Task: estimate the DFT-PBE result for the sodium palladium oxide NaPd₃O₄ (Pm-3n, cubic).
Answer: net magnetization 0.00 μB/atom

Task: estimate the DFT-r2SCAN result for Mo₂As₃P (Cm, monoclinic).
Answer: net magnetization 0.00 μB/atom

Task: estimate the r2SCAN+rVV10 result for the strontium platinum antimonide SrPt₂Sb₂ (P4/nmm, tetragonal).
Answer: net magnetization 0.00 μB/atom

Q: What does DFT-PBE give for Y₂RuIrGa₂ intermetallic (P2₁/m, monoclinic)?
A: The net magnetization is 0.00 μB/atom.

Q: What does r2SCAN+U+rVV10 give for Fe3Mo2Cl12 (P1)?
A: The net magnetization is 0.24 μB/atom.

Task: estimate the DFT-r2SCAN result for NiIn2S4 (Imma).
Answer: net magnetization 0.00 μB/atom

Task: estimate the r2SCAN+U+rVV10 result for MnTiI₂Cl₂ (P2/m, monoclinic).
Answer: net magnetization 0.00 μB/atom

Task: estimate the DFT-PBE result for the cesium protactinium oxide CsPaO₃ (Pm-3m, cubic).
Answer: net magnetization 0.00 μB/atom

Task: estimate the DFT-r2SCAN result for BaPdH3 (P63/mmc).
Answer: net magnetization 0.00 μB/atom

Task: estimate the r2SCAN+U+rVV10 result for the iron niobium chloride FeNbCl₈ (Cmcm, orthorhombic).
Answer: net magnetization 0.00 μB/atom

Task: estimate the DFT-HSE06 result for Ba₂FeSbO₆ (P4/mmm, tetragonal).
Answer: net magnetization 0.00 μB/atom

Task: estimate the DFT-r2SCAN result for Li₅NCl₂ (Immm, orthorhombic).
Answer: net magnetization 0.00 μB/atom

Task: estimate the DFT-r2SCAN result for the hafnium cobalt osmium silicide Hf₃CoOs₃Si₂ (P-62m, hexagonal).
Answer: net magnetization 0.00 μB/atom

Task: estimate the DFT-r2SCAN result for Na2Se2 (P63/mmc).
Answer: net magnetization 0.00 μB/atom

When SrFeO3 (Pm-3m) is measured, the saturation moment per atom is 0.7 μB (in a saturating field, 4 K, pulsed-field magnetization along [111]).
Q: What does r2SCAN+U give for strontium ferrate(IV) (R-3m, rhombohedral)?
A: The net magnetization is 0.00 μB/atom.

Task: estimate the DFT-r2SCAN result for the rubidium thallium palladium chloride Rb₂TlPdCl₅ (Pmma, orthorhombic).
Answer: net magnetization 0.00 μB/atom